Simulation summary

SmMnSbO (space group P4/nmm) by Boltzmann equation in r²SCAN (remark: without scattering by spins) -> κ_ph anisotropy (most conductive over least conductive direction) at room temperature in r2SCAN 2.5, smallest principal value of the lattice thermal conductivity tensor at room temperature calculated with the r²SCAN functional 2.90 W/m·K, directionally averaged lattice thermal conductivity κ_L at room temperature from the r2SCAN phonon BTE 5.85 W/m·K
Cu2B2SeS3 (space group C2) by HSE -> calculated band-gap energy 2.56 eV
AgAuIn2Te2Se2 (space group C2) by r²SCAN+rVV10 -> mean atomic volume 30.2 Å3/atom
PtSe (space group P42/mmc), temperature: 300 by HSE -> lattice part of the thermal conductivity parallel to c at room temperature (Boltzmann transport theory, HSE06 hybrid DFT) 43.71 W/m·K
SnGeSeS (space group Pmn21) by rev-vdW-DF2 -> net magnetization 0.00 Bohr magnetons per atom
beta-GaSe (space group P63/mmc) by vdW-DF-cx -> mean atomic volume 24.4 Å3/atom [lab value: volume = 24.13 Å³/atom (diffraction)]
Sr3La2O6 (space group C2/m) by HSE -> E_form -3.00 eV/atom
MnCN2 (manganese(II) carbodiimide) (space group P63/mmc) by r²SCAN -> mean atomic volume 11.3 Å3/atom